Co3B (tricobalt boride) (space group #62) | r²SCAN | DOS near EF (about ±0.4 eV): 0.817 states/eV per atom | spin polarization near EF: -64.21 % | largest local magnetic moment (spin contribution): 1.546 μB; vs expt.: ordered moment 1.116 μB (for Co, saturation magnetization)
Pt1 Rh1 W1 (space group #107), (100) surface plane, 4.1 Å thick layer | SevenNet-l3i5 (machine-learned potential) | surface energy: 2.7 J/m2
Ge4 S1 Se4 Sn1 (space group #160) | HSE | calculated minimum direct energy gap: 0.656 eV
Al1 Ni1 Pd1 Rh1 (space group #216), (110) surface plane, 4.2 Å thick layer | HSE | DOS near EF (about ±0.2 eV): 0.382 states/eV per atom | spin polarization near EF: -15.76 % | largest local magnetic moment (spin contribution): 1.228 μB